DFT results

cubic RbCdF3 (Pm-3m)
functional: WC
volume per atom: 17.1 A^3/atom

cubic Zn8SeS6O (F-43m)
functional: MACE-MPA-0 (machine-learned potential)
volume per atom: 19.5 A^3/atom

monoclinic ordered Sn0.5Si0.5O2 (P2_1/c)
functional: DFT-PBE
volume per atom: 10.1 A^3/atom

monoclinic LaAlTa2O8 (Cm)
functional: vdW-DF-C09
volume per atom: 14.2 A^3/atom

rhombohedral MgCd3ZnTe5 (R3m)
functional: SevenNet-0 (machine-learned potential)
volume per atom: 34.6 A^3/atom

tetragonal CaAu2O4 (I4_1/a)
functional: DFT-PBEsol
volume per atom: 12.8 A^3/atom
experiment: volume = 12.86 Å³/atom (diffraction)

trigonal CsInI2 (P-3m1)
functional: PET-OMAD-S (machine-learned potential)
volume per atom: 46.7 A^3/atom

trigonal AuYS2 (P3m1)
functional: DFT-r2SCAN
volume per atom: 24.4 A^3/atom

CoIr3C (P4/mmm)
functional: DFT (LDA)
volume per atom: 12.0 A^3/atom

rhombohedral TaSiC2 (R3m)
functional: DFT-r2SCAN
volume per atom: 12.3 A^3/atom

monoclinic MoSeS (C2/m)
functional: r2SCAN+D3(BJ)
volume per atom: 19.2 A^3/atom

hexagonal Ag2O (P-3m1)
functional: MACE-MPA-0 (machine-learned potential)
volume per atom: 14.5 A^3/atom
experiment: Ag2O (Pn-3m): volume = 17.50 Å³/atom (diffraction)